- Hf3TiO8 (P-4m2): PBE0 calculated lowest direct bandgap 4.479 eV
- MoSe2, sheet, -1% biaxial strain in its plane: CHGNet 0.3.0 (machine-learned potential) (remark: without LO-TO splitting) highest Γ-point phonon frequency 304 cm^-1
- Au4F3N3 (No. 5): DFT-PBE a-axis length 11.19 angstrom, unit-cell parameter b 4.263 angstrom, c lattice constant 8.102 angstrom, density 9.514 g cm⁻³, average nearest-neighbor distance ⟨d_NN⟩ 2.042 angstrom, cell angle beta (conventional cell) 126.8 degrees
- Hg6SeTe6Zn (No. 160), -1% biaxial strain in the (0001) plane: Stillinger-Weber (force field) mean atomic volume 32 Å³ per atom
- CoNiPd (No. 156), -3% biaxial strain in the (11-20) plane: MACE-MPA-0 (machine-learned potential) ΔE vs. the undeformed cell 25.77 meV per atom, direction-averaged in-plane stress σ_ip (positive for tension) -11.01 GPa
- AsLi2Na (No. 225): SevenNet-0 (machine-learned potential) mean atomic volume 17 Å³ per atom
- ordered Sc0.25In0.5Al0.25N (No. 69): PET-OMat-S (machine-learned potential) S-wave velocity of the polycrystalline material 4.095 km/s, Debye characteristic temperature from elastic data 597.7 K
- Ba2CrO5V (No. 9): DFT (r2SCAN) max. atomic spin moment m_s 2.680 μB
- ordered Ga0.5Al0.5Sb0.25As0.75 (No. 38): PET-MAD-S 1.6+D3(BJ) (machine-learned potential) bulk modulus K 65 GPa
- yttrium oxide (Y2O3) (No. 115): SevenNet-l3i5 (machine-learned potential) elastic modulus C44 18.33 GPa, Poisson's ratio (Voigt–Reuss–Hill average) 0.344, longitudinal sound velocity v_l (polycrystalline) 6.029 km/s, S-wave velocity of the polycrystalline material 2.939 km/s, Debye characteristic temperature from elastic data 389.7 K [measured: Y2O3 (Ia-3): Poisson's ratio 0.299 (polycrystal, 293 K), longitudinal speed of sound 6.88 km/s (at room temperature, by a pulse-echo method, on a polycrystal), transverse speed of sound 3.67 km/s (polycrystal, 99.99% dense, ultrasonic pulse-echo); Y2O3 (cubic, Ia-3): Debye temperature 465 K (single crystal)]
- cadmium iodide (CdI2), 2D sheet, +0.8% biaxial strain in its plane: PBE+D3 ionization potential (IP) 6.4 eV
- Ag6InSn (P4/mmm), -1% biaxial strain in the (100) plane: DFT-PBE c lattice constant 8.442 angstrom, density 9.562 g cm⁻³, average nearest-neighbor distance ⟨d_NN⟩ 2.972 angstrom, d_min(In–first shell) 2.965 angstrom, longest In–neighbour distance in the first coordination sphere 3.010 angstrom, lattice strain Δd/d_0 of the (100) planes 1.576 %